Simulation summary

DFT (PBEsol) gives Mo substituting for V in Sc3VO7 [C2221] (1 in 4) a substitution energy E_sub of 1.63 eV.
DFT (PBEsol) gives Ga substituting for In (site 2 of 4) in Ni6CuIn5 [P-6m2] (1 in 15) a substitution energy E_sub of -0.43 eV.
HSE06 hybrid DFT predicts that Ti₂Ni [#140] (remark: doubtful: it includes the strain energy of another functional's geometry) has an enthalpy of formation of -0.21 eV per atom. Experiment gives Ti2Ni (Fd-3m) a formation enthalpy of -83.68 kJ/mol, or -0.2891 eV/atom (298 K).
r2SCAN meta-GGA gives KRb₂MoSe₄ [#121] (remark: doubtful: the cell and its end members may not have kept one structure) a ΔH_mix relative to K₃MoSe₄ (I4̄3m) and Rb₃MoSe₄ (I4̄3m) of 0.211 meV per atom.
optPBE-vdW gives Cu₂Ni₃Ge₂ [#166] a calculated energy gap of 0.00 eV.
DD-RSH-CAM gives a neutral vacancy on the O sublattice (site 8 of 10) in Ta₃NbO₁₀ [#1] (cell size N_atoms = 28) a calculated widest band gap in the vicinity of the Fermi level of 3.006 eV and a calculated occupied-unoccupied gap of 1.648 eV.
HSE06 hybrid DFT predicts that the (112̄0) surface of BaAlSnH [#156] (9.1 Å thick film) has a film thickness t from the outermost nuclear positions of 9.228 Å and a shortest nearest-neighbor distance of 1.649 Å.
r2SCAN meta-GGA gives the (001) surface of V₃CrMn [#63] (6.1 Å thick film) a γ_surf of 3.28 J m-2.
HISS predicts that the (100) surface of Y₂Sc₃GaN₆ [#12] (6.9 Å thick film) has a calculated energy gap of 2.36 eV.
DFT (PBEsol) predicts that the (100) surface of PuCu₂Si₂ [#139] (7.9 Å thick film) (remark: not the ground state) has a γ_surf of 1.85 J m-2.
DFT-LDA gives a neutral vacancy on the Ti sublattice (site 2 of 2) in Ti₄ZnInO₂ [#187] (cell size N_atoms = 32) an electronic DOS in a window of about ±0.4 eV centered on the Fermi energy of 0.636 states/eV per atom.
Tersoff (force field) predicts that beryllium oxide [#176] has a volume of 9.4 Å3/atom. In the lab, BeO (P63mc) shows a volume of 6.90 Å³/atom (diffraction).
r2SCAN meta-GGA predicts that Ge substituting for Ti in Sn2TiO4 [P42/mbc] (1 in 4) has a substitution energy E_sub of 4.87 eV.
EAM (force field) gives the (100) surface of AgCu [#129] (4.3 Å thick film) a γ_surf of 1.19 J m-2.
DFT (PBEsol) predicts that the (001) surface of Ni₄Au₃ [#139] (12.1 Å thick film) has an electronic DOS in a window of about ±0.2 eV centered on the Fermi energy of 1.278 states/eV per atom, a spin polarisation near the Fermi level of -66.92 % and a maximum spin magnetic moment on a single atom of 0.592 Bohr magnetons.
r2SCAN meta-GGA predicts that CdI2-type titanium ditelluride has an electronic DOS in a window of about ±0.4 eV centered on the Fermi energy of 0.456 states/eV per atom.